| Formula | Space group | Case | Method | Remark | V/N [A^3/atom] | experiment |
|---|---|---|---|---|---|---|
| trigonal GaAlP2 | P3m1, No. 156 | uniaxially strained by +1.5% along [0001] | MACE-MPA-0 (machine-learned potential) | - | 21 | - |
| Mn2FeZnC | P4/mmm | - | MACE-MPA-0 (machine-learned potential) | - | 11 | - |
| orthorhombic TiMn3Ag2O8 | Cmc21, No. 36 | - | PBE+U | - | 12 | - |
| tetragonal GeBiSbS4 | I-4m2, No. 119 | - | PBEsol | - | 23 | - |
| Ge2SbAuTe5 | P3m1 | - | SevenNet-l3i5 (machine-learned potential) | - | 29 | - |
| Cd2HgTe3 | C2221 | - | Stillinger-Weber (force field) | - | 34 | - |
| tetragonal AlNbO4 | P-4m2, No. 115 | - | r2SCAN | - | 10 | - |
| cubic SrVO3 | - | - | CHGNet 0.3.0 (machine-learned potential) | - | 12 | volume 11.33 Å³/atom (diffraction) |
| Ti2CSn MAX phase | - | - | LDA | - | 14 | - |
| PbZnSe2 | R-3m | - | AM05 | - | 24 | - |
| rhombohedral GaAlAsSb | R3m, No. 160 | - | PBE | - | 27 | - |
| trigonal ZrSe2 | P-3m1, No. 164 | uniaxially strained by -4.5% along [11-20] | GFN1-xTB (tight binding) | doubtful: it relaxed to a cell whose proportions differ from the given one's by over 8% | 24 | - |
| cubic Pb2ScNbO6 | Fm-3m | - | PBE | - | 14 | - |
| cubic Li2AuSn | F-43m, No. 216 | - | r2SCAN | - | 17 | volume 16.68 Å³/atom (diffraction) |
| orthorhombic AuCuIn | Cmcm, No. 63 | ε_biax = +2% in the (001) plane | PET-MAD-S 1.6 (machine-learned potential) | - | 17 | - |
| orthorhombic SnPbHf2O6 | Amm2, No. 38 | - | r2SCAN | - | 14 | - |